Computed values

| Compound | Space group | System | Theory | Remark | Result | measured |
|---|---|---|---|---|---|---|
| rhombohedral HNiOF | R3m, No. 160 | - | HSE | - | calculated largest E_g near the Fermi energy 5.274 eV; calculated HOMO-LUMO energy gap ΔE_HL 5.274 eV; largest atomic spin magnetic moment 1.742 μ_B | - |
| rhombohedral USOCl2 | R3m, No. 160 | - | HSE06+D3(BJ) | - | cell volume per atom 23 Å³/atom | - |
| m-lanthanum orthovanadate | - | - | B1WC | - | calculated largest E_g near the Fermi energy 5.130 eV; calculated HOMO-LUMO energy gap ΔE_HL 5.130 eV | band gap 3.5 eV (monoclinic monazite, powder) |
| monoclinic InSbS | C2/m, No. 12 | - | r2SCAN+D3(BJ) | - | mean layer spacing 5.641 Å | - |
| monoclinic Cu3Ag2F8 | C2/m, No. 12 | - | r²SCAN | - | magnetic moment 0.2 μ_B/atom | - |
| Sr8BiSb3O2 | Amm2 | - | GGA-PBEsol | doubtful: a reported test of magnetic order or of stability may not show what is said of it | enthalpy of mixing ΔH_mix from the I4/mmm end members Sr4Bi2O and Sr4Sb2O -1.065 meV/atom | - |
| monoclinic ordered GaSe0.75S0.25 | C2/m, No. 12 | freestanding sheet, 3 layers thick | DFT-LDA | - | m_e* 0.15 m₀ | - |
| monoclinic Zn3Cd2MgTe6 | Pm, No. 6 | neutral tellurium vacancy (site 4 of 6), 24-atom supercell, referenced to the pure elements | HSE | - | defect formation enthalpy ΔH_f 2.9 eV | - |
| tetragonal Zn3PdRh2 | P4/mmm, No. 123 | - | r²SCAN | - | mean density of states in a window of roughly ±0.4 eV centred on E_F 0.473 states/eV per atom | - |
| MgPd2Au5 | Pbam | Cd substituting for Au (site 3 of 3), 1 in 20 | OFR2 | - | mean density of states in a window of roughly ±0.4 eV centred on E_F 0.263 states/eV per atom | - |
| La2ZrScBiSb | Imm2 | - | HSEsol | - | mean density of states in a window of roughly ±0.4 eV centred on E_F 0.987 states/eV per atom; enthalpy of mixing ΔH_mix from the I4mm end members La2Sc2BiSb and La2Zr2BiSb 30.01 meV/atom | - |
| tetragonal AlFeGe | P42/mmc, No. 131 | cobalt on the iron site, 1 out of 8 | r²SCAN | - | lattice parameter along the a axis 4.019 Å; unit-cell parameter c 5.353 Å; ⟨d_NN⟩ (dopant site, 10-fold coordination) 2.467 Å; relative change in mean atomic volume -0.019 % | - |